Computed values

Crystal & Symmetry & System & measured & Functional & Remark & Result \\
\hline
SnHgSe2 & - & freestanding sheet, bilayer, 0° twist, Se atop Sn & - & r2SCAN+D3(BJ) & doubtful & ionization energy 4.25 eV \\
monoclinic Sr2CeZrN4 & P2/c, no. 13 & (2+2) SL & - & DFT-HSE06 & - & average distance d_avg from Ce to the 6 nearest atoms 2.394 Å; average distance d_avg from Zr to the 6 nearest atoms 2.297 Å \\
triclinic Sn2SeS & P-1, no. 2 & (2+2) SL & - & r2SCAN+rVV10 & - & atomic volume 25.6 Å3/atom \\
monoclinic VIr2 & C2/m, no. 12 & - & - & DFT-PBEsol & - & E_form -0.42 eV atom⁻¹ \\
orthorhombic Ca2CdZnS4 & Pmm2, no. 25 & - & - & DFT-HSE06 & - & ρ_calc 3.006 g/cm3; mean NN distance 2.509 Å; a 4.195 Å; lattice parameter b 8.434 Å; lattice constant c 6.029 Å; average distance d_avg from S to the 4 nearest atoms 2.593 Å \\
tetragonal WFePt2 & P4/mmm, no. 123 & - & - & DFT (LDA) & - & C13 202.8 GPa; C33 434.5 GPa; C44 170.0 GPa; highest spin magnetic moment among all atomic sites 2.813 μ_B; orbital contribution to the magnetic moment of the most magnetic element 0.065 μ_B; Poisson's ratio (Voigt–Reuss–Hill average) 0.278 \\
YInN & P3m1 & 2 + 2 superlattice & - & DFT-r2SCAN & - & ρ_calc 6.565 g/cm3; mean NN distance 2.395 Å; a 3.449 Å; lattice constant c 10.69 Å; average distance d_avg from In to the 3 nearest atoms 2.406 Å; average distance d_avg from Y to the 3 nearest atoms 2.391 Å \\
MoWN4 & P-6m2 & 2 + 2 superlattice & - & PBEsol+DMFT & - & maximum dynamically screened moment of a d shell in the paramagnetic state 0.071 μ_B; largest instantaneous d-shell magnetic moment 1.660 μ_B \\
TaNb2In & P2/m & 1 + 1 superlattice & - & DFT-r2SCAN & - & atomic volume 19.4 Å3/atom \\
orthorhombic TiCoGe & Pnma, no. 62 & - & - & DFT-PBEsol & - & density of states within about 0.4 eV of the Fermi energy 0.767 states/eV per atom \\
TaFe4Zn & F-43m & - & - & HISS & - & computed energy gap 0.00 eV \\
orthorhombic RbTlF2 & Pmma, no. 51 & (4+4) SL & - & r2SCAN+rVV10 & - & computed energy gap 2.16 eV \\
monoclinic Mn3Fe3Co2 & P21/m, no. 11 & (2+2) SL & - & DFT-HSE06 & - & computed energy gap 0.00 eV \\
Ru3P2 & P-3m1 & - & - & DFT-PBEsol & - & E_form -0.54 eV atom⁻¹ \\
monoclinic CdHgO2 & P21/c, no. 14 & (2+2) SL & - & rev-vdW-DF2 & - & onset energy of strong light absorption (abs. coeff. 10/μm) 1.641 eV; 589 nm reflectivity 24.92 %; optical constant n at 589 nm 2.840; optical constant k at λ = 589 nm 0.620; optical constant n at 193 nm 1.894; optical constant k at λ = 193 nm 1.201 \\
monoclinic Hf3Ti3Al2 & P21/m, no. 11 & (2+2) SL & - & DFT-PBEsol & - & density of states within about 0.4 eV of the Fermi energy 0.938 states/eV per atom \\
NbVSe4 & R3m & 1 + 1 superlattice & - & rev-vdW-DF2 & - & net spin moment 0.12 μB per atom \\
trigonal Mg4ZnHgAs4 & P3m1, no. 156 & (1+1) SL & - & DFT-HSE06 & - & ρ_calc 5.273 g/cm3; mean NN distance 2.668 Å; a 4.213 Å; lattice constant c 13.58 Å; average distance d_avg from Zn to the 7 nearest atoms 2.782 Å; average distance d_avg from Hg to the 7 nearest atoms 2.833 Å \\
monoclinic HfMoTa2O8 & P2/m, no. 10 & (2+2) SL & - & r2SCAN+D3(BJ) & - & ρ_calc 8.237 g/cm3; mean NN distance 2.003 Å; a 4.708 Å; lattice parameter b 3.084 Å; lattice constant c 21.22 Å; β (conventional cell) 90.15 ° \\
tetragonal TaNbMo6 & P4/mmm, no. 123 & (2+2) SL & - & DFT-PBEsol & - & atomic volume 15.8 Å3/atom \\
PdPtAuZn & P4/mmm & 1 + 1 superlattice & - & PET-MAD-S 1.6 (machine-learned potential) & - & atomic volume 15.3 Å3/atom \\
orthorhombic Rb2Pt3S4 & Fmmm, no. 69 & - & volume = 25.59 Å³/atom (diffraction) & DFT-PBEsol & - & atomic volume 24.7 Å3/atom \\
tetragonal MgAgP & P4/nmm, no. 129 & - & - & DFT (LDA) & doubtful: it includes the strain energy of another functional's geometry & E_form -0.25 eV atom⁻¹ \\
PtSn4-type IrSn4 & - & - & - & TASK & - & density of states within about 0.4 eV of the Fermi energy 0.317 states/eV per atom \\